How well do first-principles methods describe Li2WO4 (R-3)?

Band gap: expt.: 3.5 eV (optical gap, indirect-transition Tauc fit, Kubelka-Munk Tauc plot); 4.1 eV (optical gap, direct allowed Tauc fit, UV-Vis Kubelka-Munk Tauc plot) | calculated: GGA-PBE 5.12 eV; GGA-PBEsol 5.15 eV; r2SCAN, corrected for spin-orbit coupling 5.60 eV; r2SCAN+rVV10 5.61 eV; r2SCANh 6.59 eV; r2SCAN0 8.02 eV; r²SCAN 5.64 eV; PBE0 7.67 eV; BEEF-vdW 5.14 eV; PBE+D3 5.12 eV; DFT-LDA 5.07 eV; RPBE 5.14 eV; LAK 5.69 eV; HSE 6.77 eV
Static dielectric constant: expt.: 5.5 (ceramic, at microwave frequency, sintered at 640 C) | calculated: r²SCAN 4.96; GGA-PBEsol 5.193
Volume: expt.: 13.61 Å³/atom (diffraction) | calculated: HSE06+D3 13.08 Å³/atom; MS2 13.46 Å³/atom; PBE+D3 13.55 Å³/atom; LAK 13.52 Å³/atom; vdW-DF3-opt2 13.59 Å³/atom; BLYP 14.42 Å³/atom; PBE0 13.67 Å³/atom; DFT-LDA 12.71 Å³/atom; GGA-PBE 14.12 Å³/atom; GGA-PBEsol 13.56 Å³/atom; r²SCAN 13.49 Å³/atom; rVV10 13.7 Å³/atom; HSE 13.69 Å³/atom; PBE+U 14.13 Å³/atom